Computed values

[HSE] Ca3AlGa2Si2NbO14 in No. 5, +1% uniaxial strain along [100], other dimensions held: calculated lowest direct band-gap energy E_dir = 5.510 eV
[revM11] BN in F-43m, +1.5% shear strain between [110] and [001]: calculated lowest direct band-gap energy E_dir = 15.78 eV; vs expt.: BN (hexagonal (h-BN), P63/mmc): smallest direct gap = 6.4 eV (film, 300 K, photocurrent spectroscopy)
[LDA] B3N2P in No. 119, +1.5% biaxial strain in the (110) plane: calculated lowest direct band-gap energy E_dir = 1.571 eV
[HSE] β-TaNO in No. 14: calculated lowest direct band-gap energy E_dir = 3.379 eV; vs expt.: smallest direct gap = 2.67 eV (powder, optical)
[HSE] Zn7S2Se2Te3 in No. 160: calculated lowest direct band-gap energy E_dir = 1.275 eV, mh* (harmonic average over directions) = 0.330 m₀
[HISS] CO2 in C2: calculated lowest direct band-gap energy E_dir = 11.51 eV
[rVV10] CH4 in I-43m, at 1.5 GPa: calculated lowest direct band-gap energy E_dir = 7.931 eV
[HSE] Ga6P3As2Sb in No. 115: calculated lowest direct band-gap energy E_dir = 1.392 eV
[HSE12s] ordered Cd0.4Hg0.6S0.6Se0.4 in No. 44, +2.4% biaxial strain in the (001) plane: calculated lowest direct band-gap energy E_dir = 0.767 eV, strain energy per atom = 4.564 meV/atom, average in-plane normal stress (+ tensile, − compressive) = 1.117 GPa
[HSE06+D3] CaAgSeBr in R-3m, on the lattice of CaAgSeI: calculated lowest direct band-gap energy E_dir = 2.640 eV
[DD-RSH-CAM] CdZn3Mg2S2Se4 in No. 1, -3% biaxial strain in the (100) plane: calculated lowest direct band-gap energy E_dir = 3.477 eV
[PBEsol+U] CsCuSe in Cmcm, -1.2% uniaxial strain along [100]: calculated lowest direct band-gap energy E_dir = 1.976 eV